When RuCo3Si8 [Cmmm] is calculated with GGA-PBEsol, the average volume per atom is 13.2 Å³/atom.

When TaNbCN [Pmm2] is calculated with r²SCAN, the average volume per atom is 11.2 Å³/atom.

We ran GGA-PBE on ScHf4N5 [I4/m] (under uniaxial strain of -3% in the [110] direction) and found that its average volume per atom is 11.4 Å³/atom.

We ran PET-OMAD-S (machine-learned potential) on Mg4SSeTe2 [Amm2] and found that its average volume per atom is 28.5 Å³/atom.

We ran EAM (force field) on bcc Au and found that its average volume per atom is 17.3 Å³/atom. In the lab, Au (Fm-3m) shows a volume of 16.96 Å³/atom (diffraction).

We ran PET-OMat-S (machine-learned potential) on NbPdSi2 [Pmma] and found that its average volume per atom is 15.3 Å³/atom.

We ran PET-OMat-S (machine-learned potential) on TaCrMo2N4 [P-6m2] (under uniaxial strain of -2.25% in the [11-20] direction) and found that its average volume per atom is 9.7 Å³/atom.

When Mg6ZnO7 [R-3m] (under uniaxial strain of -1.6% in the [0001] direction) is calculated with rigid-ion Morse (force field), the average volume per atom is 9.4 Å³/atom.

We ran GGA-PBE on 3C-SiC [F-43m] (+1.5% uniaxial strain along [110]) and found that its average volume per atom is 10.6 Å³/atom. In the lab, unstrained SiC (F-43m) shows a volume of 10.35 Å³/atom (diffraction).

We ran MS2 on SnPb2Si3Ge6 [P31m] (biaxially strained by -0.8% in the (0001) plane) and found that its average volume per atom is 25.3 Å³/atom.

When SiGe7 [P-43m] is calculated with revTPSS, the average volume per atom is 21.4 Å³/atom.

We ran PET-MAD-S 1.6 (machine-learned potential) on Ti2CSi [Pmmn] and found that its average volume per atom is 13.2 Å³/atom.

We ran r²SCAN+D3(BJ) on cinnabar-type HgSe [P3121] (biaxially strained by +1.5% in the (10-10) plane) and found that its average volume per atom is 26.9 Å³/atom. Measurements on unstrained HgSe (F-43m) find a volume of 28.07 Å³/atom (diffraction).

When HfNbGe2 [R-3m] is calculated with PET-OMat-S (machine-learned potential), the average volume per atom is 19.1 Å³/atom.

When Sb2Te3 [R-3m] (at 1 GPa) is calculated with PET-MAD-S 1.6+D3(BJ) (machine-learned potential), the average volume per atom is 31.8 Å³/atom. In experiments on Sb2Te3 (R-3m) at ambient pressure, the volume is 31.24 Å³/atom (diffraction).

We ran LDA on TiP-type ZrP and found that its average volume per atom is 17.8 Å³/atom. In the lab, ZrP (Fm-3m) shows a volume of 18.30 Å³/atom (diffraction).